Simulation summary

According to HSE06, the rubidium magnesium silver telluride RbMgAgTe2 (I-4m2, #119) (constrained to the CsMgAgTe2 lattice) has a calculated smallest direct gap of 2.208 eV.
According to B3PW91, coloradoite (mercury telluride) (remark: doubtful: the run may have ended in a false, metastable or unconverged electronic or spin state) has a calculated smallest direct gap of 0.415 eV. In the lab, HgTe (F-43m) shows a band gap of 0.0 eV (zincblende, 298 K, zero-gap, direct).
According to HSE06, the cesium aluminum sulfide CsAlS2 (C2/c, #15) (uniaxial ε_[010] = +2.4%, ε⊥ = 0) has a calculated smallest direct gap of 4.348 eV.
At the HSE06 level, GaAl2As3 (P3m1) (+1.6% biaxial strain in the (11-20) plane) shows a calculated smallest direct gap of 1.729 eV.
At the WC level, the strontium platinum oxide Sr2PtO4 (Cmmm, #65) shows a calculated smallest direct gap of 1.110 eV.
At the rVV10 level, the rubidium zinc antimonide RbZnSb (P63/mmc, #194) shows a calculated smallest direct gap of 0.269 eV.
According to LDA, Ga4NAs2Sb (I-42m, #121) (under 1.5 GPa) has a calculated smallest direct gap of 0.455 eV.
According to LC-ωPBE, Pb3CdSe4 (R-3m) has a calculated smallest direct gap of 5.514 eV.
According to HSE06, brookite titanium dioxide (uniaxial ε_[001] = +1.6%, ε⊥ = 0) has a calculated smallest direct gap of 3.905 eV. Measurements on unstrained TiO2 (brookite, Pbca) find a band gap of 3.23 eV.
According to HSE06, Cd2OS (P3m1, #156) (under 1.5 GPa) has a calculated smallest direct gap of 0.572 eV.
According to r2SCAN0, AlN (R3m) (at 7.5 GPa) has a calculated smallest direct gap of 7.084 eV. In experiments on AlN (F-43m), the smallest direct gap is 5.93 eV (film, spectroscopic ellipsometry).
According to HSE06, CsScTe2 (R-3m) has a calculated smallest direct gap of 2.197 eV.
At the PBEsol level, ferroelectric lithium niobate (R3c, #161) (+2% (0001) biaxial strain, out-of-plane dimension fixed) shows a calculated smallest direct gap of 3.470 eV. As measured, unstrained LiNbO3 (R3c) has a smallest direct gap of 3.8 eV (single crystal, optical absorption).
According to HSE06, magnesium azide (Fddd, #70) has a calculated smallest direct gap of 5.660 eV.
According to r2SCANh, the rubidium niobium selenide RbNbSe3 (Cmc21, #36) (+2% (001) biaxial strain, out-of-plane dimension fixed) has a calculated smallest direct gap of 0.643 eV.
According to DD-r2SCANH, LiNbO3-type magnesium titanate (ε_[0001] = -0.5%, uniaxial) has a calculated smallest direct gap of 5.785 eV. When unstrained MgTiO3 (geikielite, R-3) is measured, the band gap is 3.7 eV.
At the PBEsol level, chalcopyrite zinc silicon arsenide (under 0.5 GPa) shows a calculated smallest direct gap of 1.018 eV. Measurements on ZnSiAs2 (chalcopyrite, I-42d) at ambient pressure find a smallest direct gap of 2.12 eV (300 K, A transition, pseudodirect material).
According to HSE06, KYSe2 (R-3m) has a calculated smallest direct gap of 3.712 eV.
According to DD-PBE0, zinc-blende cadmium sulfide (F-43m, #216) (under biaxial strain of +1% in the (111) plane) has a calculated smallest direct gap of 2.017 eV. Measurements on unstrained CdS (sphalerite, F-43m) find a band gap of 2.4 eV.
At the PBEsol0 level, CdHgSTe (Pmm2, #25) (remark: doubtful: the run may have ended in a false, metastable or unconverged electronic or spin state) shows a calculated smallest direct gap of 0.169 eV.
According to SCAN0, Lu2BiSbO6 (R3, #146) (+1% (0001) biaxial strain, out-of-plane dimension fixed) has a calculated smallest direct gap of 5.292 eV.
At the BLYP level, Ga2Al3P3As2 (R3m, #160) (under biaxial strain of +1% in the (0001) plane) shows a calculated smallest direct gap of 1.215 eV.
At the LDA level, B4P2AsSb (P-4m2, #115) shows a calculated smallest direct gap of 0.730 eV.
According to r2SCAN, CsK2InCl6 (R3) (-2% biaxial strain in the (0001) plane) has a calculated smallest direct gap of 4.553 eV.